{"compound": "Tl2TiF6", "space_group": "P-3m1, no. 164", "method": "r2SCAN", "calculated direct band gap [eV]": 4.23}
{"compound": "Li8P2Se", "space_group": "Immm, no. 71", "method": "HSE06", "calculated direct band gap [eV]": 2.19, "calculated fundamental gap including spin–orbit effects [eV]": 2.19, "theoretical density [g cm⁻³]": 2.08, "ΔE vs. competing phases [meV per atom]": 35}
{"compound": "Tl2TiO3", "space_group": "Pnma, no. 62", "method": "HSE06", "calculated direct band gap [eV]": 3.01}
{"compound": "Se2S7", "space_group": "C2, no. 5", "method": "HSE06", "calculated direct band gap [eV]": 3.07}
{"compound": "AlN", "space_group": "F-43m, no. 216", "method": "HSE06", "calculated direct band gap [eV]": 5.56, "measured": "AlN (F-43m): smallest direct gap 5.93 eV (film, spectroscopic ellipsometry)"}
{"compound": "Hf3N4", "space_group": "Fd-3m", "method": "r2SCANh", "calculated direct band gap [eV]": 2.08, "calculated fundamental gap including spin–orbit effects [eV]": 1.93, "theoretical density [g cm⁻³]": 10.65, "ΔE vs. competing phases [meV per atom]": 17, "measured": "Hf3N4 (cubic (c-Hf3N4), I-43d): density 13.06 g/cm³; Hf3N4 (cubic Th3P4 type, I-43d): band gap 1.8 eV (nearly direct; spectroscopy combined with theory, soft X-ray spectroscopy)"}
{"compound": "Lu2S3", "space_group": "R-3m, no. 166", "method": "HSE06", "calculated direct band gap [eV]": 3.71, "calculated fundamental gap including spin–orbit effects [eV]": 3.09, "measured": "Lu2S3 (R-3c): band gap 3.44 eV (295 K, optical absorption edge)"}
{"compound": "TlNbO3", "space_group": "Fd-3m, no. 227", "method": "r2SCAN", "calculated direct band gap [eV]": 1.47}
{"compound": "tetragonal PbVO3", "method": "HSE06", "calculated direct band gap [eV]": 3.32}
{"compound": "CaZn3Ti4O12", "space_group": "Im-3, no. 204", "method": "HSE06", "calculated direct band gap [eV]": 3.62}
{"compound": "Sr10Sb2Te7", "space_group": "I-4m2, no. 119", "method": "HSE06", "calculated direct band gap [eV]": 1.01}
{"compound": "Ru2HfSi", "space_group": "Fm-3m", "method": "HSE06", "calculated direct band gap [eV]": 0.91, "calculated fundamental gap including spin–orbit effects [eV]": 0.80}
{"compound": "CdIBr", "space_group": "Pmmn", "method": "HSE06", "calculated direct band gap [eV]": 2.90, "calculated fundamental gap including spin–orbit effects [eV]": 2.73}
{"compound": "In3GaO6", "space_group": "R3, no. 146", "method": "HSE06", "calculated direct band gap [eV]": 3.13, "calculated fundamental gap including spin–orbit effects [eV]": 3.06, "theoretical density [g cm⁻³]": 7.16, "ΔE vs. competing phases [meV per atom]": 54}
{"compound": "Au4Ti3O8", "space_group": "R-3m, no. 166", "method": "HSE06", "calculated direct band gap [eV]": 1.23, "calculated fundamental gap including spin–orbit effects [eV]": 1.02}
{"compound": "V2SiO4", "space_group": "Imma, no. 74", "method": "HSE06", "calculated direct band gap [eV]": 3.08}